{"formula": "tremolite (Ca2Mg5Si8O22(OH)2)", "case": "geometry optimized at the r²SCAN+rVV10 level", "xc": "DFT-r2SCAN", "high-frequency dielectric constant ε_∞": 2.64}
{"formula": "Ba2SmInTe5", "sg": "Cmc21, #36", "xc": "DFT-PBE", "remark": "4f levels left out", "theoretical direct band gap [eV]": 0.67}
{"formula": "B33 ZrNi", "xc": "vdW-DF2", "enthalpy of formation [eV atom⁻¹]": -0.52, "measured": "formation enthalpy = -101 kJ/mol, or -0.5234 eV/atom (298 K, direct synthesis calorimetry)"}
{"formula": "BaSO4", "sg": "Pnma, #62", "xc": "optB88-vdW", "bulk modulus K [GPa]": 60, "measured": "bulk modulus = 58.2 GPa (barite, single crystal, 298 K, adiabatic)"}
{"formula": "rutile-type FeF2", "xc": "r2SCANh", "unit cell dimension a [Å]": 4.663, "lattice constant c [Å]": 3.313, "measured": "a = 4.679, c = 3.304 Å (rutile)"}
{"formula": "uvarovite garnet Ca3Cr2Si3O12", "xc": "r2SCAN+D4", "remark": "in its own antiferromagnetic order", "net magnetic moment μ [μB/atom]": 0.00}
{"formula": "α-BeCl2", "sg": "Ibam, #72", "xc": "DFT-HSE06", "enthalpy of formation [eV atom⁻¹]": -1.55, "measured": "formation enthalpy = -490.8 kJ/mol (orthorhombic, 298 K)"}
{"formula": "Ca2N", "sg": "R-3m, #166", "xc": "revPBE", "bulk modulus K [GPa]": 33, "measured": "bulk modulus = 45 GPa (synchrotron powder XRD in a diamond-anvil cell at room temperature)"}